First-principles data

orthorhombic MnPO₄ (manganese(III) orthophosphate) [Pnma] by r²SCAN+U -> theoretical direct band gap 1.03 eV
orthorhombic BaMn₂O₄ [Pbcm] by DFT-HSE06 -> theoretical direct band gap 4.02 eV
Mg2MnF6 [P42/mnm] by DFT-HSE06 -> theoretical direct band gap 5.76 eV
rhombohedral Ba₃SrHfO₆ [R-3c] by HSEsol -> theoretical direct band gap 5.01 eV, theoretical SOC-corrected band gap 4.90 eV, density ρ 6.84 g/cc, signed distance to the hull of all other phases (positive above) 29 meV/atom
Na2CdSnS4 [I-4] by DFT-HSE06 -> theoretical direct band gap 3.07 eV, theoretical SOC-corrected band gap 3.06 eV, density ρ 3.11 g/cc, signed distance to the hull of all other phases (positive above) 0 meV/atom
triclinic Pb₈Ge₇MoF₄₈ [P-1] by PBE0 -> theoretical direct band gap 3.26 eV, density ρ 5.06 g/cc, signed distance to the hull of all other phases (positive above) -1 meV/atom
rhombohedral LiSr₂O₂Cl [R-3m] by DFT-HSE06 -> theoretical direct band gap 4.93 eV, theoretical SOC-corrected band gap 4.46 eV
Ag2HgSnTe2S2 [P1] by DFT-HSE06 -> theoretical direct band gap 0.77 eV, theoretical SOC-corrected band gap 0.68 eV
monoclinic Ga₃BN₄ [Cm] by DFT-HSE06 -> theoretical direct band gap 3.67 eV, density ρ 5.79 g/cc, signed distance to the hull of all other phases (positive above) 281 meV/atom
orthorhombic NaTlBaO₃ [Cmcm] by DFT-HSE06 -> theoretical direct band gap 1.84 eV
GaP (gallium monophosphide) by DFT-r2SCAN -> theoretical direct band gap 2.31 eV [expt.: smallest direct gap = 2.78 eV (E0 end point of the alloy series)]
Ba2InO3Br [P4/nmm] by DFT-HSE06 -> theoretical direct band gap 3.81 eV